{"compound": "1T-SnSe2", "space_group": "P-3m1", "method": "DFT-LDA", "mean atomic volume [A^3/atom]": 24.7, "lab value": "volume 25.64 Å³/atom (diffraction)"}
{"compound": "V3SnN", "space_group": "No. 221", "method": "GAM", "mean atomic volume [A^3/atom]": 13.0}